Computed values

HSE06@PBE run on tetragonal Bi1 K1 Mg1(100) in P4/nmm, 12.2 Å thick finished: computed smallest direct gap = 0.897 eV; vs experimental value: bulk Bi1 K1 Mg1 (P4/nmm): band gap 0.02 eV (single crystal, 5.2 K, scanning tunnelling spectroscopy)
r2SCAN+D3(BJ) run on monoclinic ordered Hf0.25Zr0.5Ti0.25Se2 in P2/m, ultrathin sheet, thickness 1 layer finished: cleavage energy = 0.36 J/m²